First-principles data

According to r2SCAN+rVV10, SrHgO2 (space group R-3m) has a V/N of 20 A^3/atom. Measurements on SrHgO2 (P3221) find a volume of 20.14 Å³/atom (diffraction). According to hybrid DFT (HSE06), BaSrAlTaO6 (space group F-43m) has a V/N of 12 A^3/atom. At the r2SCAN+rVV10 level, RbLaIn4I8 (space group P1) shows a density of 5.10 g/cm³, an energy relative to competing phases of 43 meV atom⁻¹ and an E_coh per atom of 2.97 eV/atom. At the DFT (r2SCAN) level, Hf2TiRhIr2BiSb2 (space group I-4m2) shows a density of 12.03 g/cm³, an energy relative to competing phases of 29 meV atom⁻¹ and an E_coh per atom of 5.82 eV/atom. At the DFT (r2SCAN) level, Li2C9Br (space group P-3m1) shows a ΔE_f of -0.3 eV/atom. According to r2SCAN+rVV10, K2Cu3Se3 (space group P4/nmm) has a ΔE_f of -0.7 eV/atom. At the hybrid DFT (HSE06) level, spinel MgRh2O4 (space group Fd-3m) shows a computed minimum direct band gap of 3.10 eV. According to r2SCAN+rVV10, Rb2NaSbSe2S2 (space group Fmm2) has a computed band gap of 2.0 eV. At the DFT (r2SCAN) level, Zr2O3 (space group P-4m2) shows a current spin polarization P (majority minus minority) of 0.00 %, a minimum plasma frequency over all directions of 1.56 eV, an ω_p (maximum over directions) of 2.26 eV, a ρ × λ of 44.6 10⁻¹⁶ Ω m², a ρ × λ (best axis) of 37.6 10⁻¹⁶ Ω m² and a highest ρλ among the transport axes of 71.2 10⁻¹⁶ Ω m². According to r2SCAN+rVV10, ordered SnTe0.5Se0.5 (space group P21/c) has a computed band gap of 0.7 eV. At the r2SCAN+rVV10 level, B-V2O5 (space group C2/c) shows a magnetic moment per atom of 0.0 μ_B/atom. At the hybrid DFT (HSE06) level, Be2GeO4 (space group Pnma) shows a computed band gap of 6.0 eV.